Simulation summary

1. PdAg2 [I4/mmm], (001) surface, 11.8 Å film: PET-OMAD-S (machine-learned potential) surface energy 1.1 J/m2
2. Ba2N(10-11) surface [R-3m], 10.1 Å film: LDA calculated band gap E_g 0.0 eV; vs observed: bulk Ba2N (R-3m): band gap 0 eV (metallic, no gap)
3. La2TaNbO8 [C2], As substituting for O (site 1 of 4), 1 in 16: SCAN (remark: doubtful: it includes the strain energy of another functional's geometry) ΔE_sub 7.6 eV
4. InMg5 [Cmmm]: SCAN electronic DOS in a window of about ±0.4 eV centered on the Fermi energy 0.427 states/eV per atom
5. SnMg2SiAs4 [I-4]: PBEsol (remark: doubtful) ε_s 14
6. AlIn2Te4 [I-42m]: HSE06 (remark: doubtful: it includes the strain energy of another functional's geometry) heat of formation -0.4 eV per atom
7. CuScGe(10-10) surface [P-62m], 22.3 Å film: HSE06 (remark: doubtful: it includes the strain energy of another functional's geometry) surface energy 1.8 J/m2
8. Mg3BN3 [P4/mmm], substitutional zinc impurity at the boron site, 1 in 8: SOGGA (remark: doubtful) ΔE_sub 2.6 eV
9. Pt5Co(10-10) surface [P-62m], 16.4 Å film: WC (remark: doubtful: it includes the strain energy of another functional's geometry) surface energy 2.4 J/m2
10. Al6Zn2Rh(10-10) surface [P-62m], 18.4 Å film: r2SCAN electronic DOS in a window of about ±0.2 eV centered on the Fermi energy 0.333 states/eV per atom
11. Au3PtY4 [Pmm2], substitutional zinc impurity at the gold site (site 1 of 3), 1 in 12: r2SCAN+SOC (remark: doubtful: it includes the strain energy of another functional's geometry) ΔE_sub 1.2 eV
12. Sb5Se8 [F-43m], substitutional tellurium impurity at the selenium site (3-fold site), 1 in 32: optB86b-vdW (remark: doubtful: the cells may differ in a second way, such as a distortion that only some of them made, so their differences needn't come from the stated change) electronic DOS in a window of about ±0.4 eV centered on the Fermi energy 0.239 states/eV per atom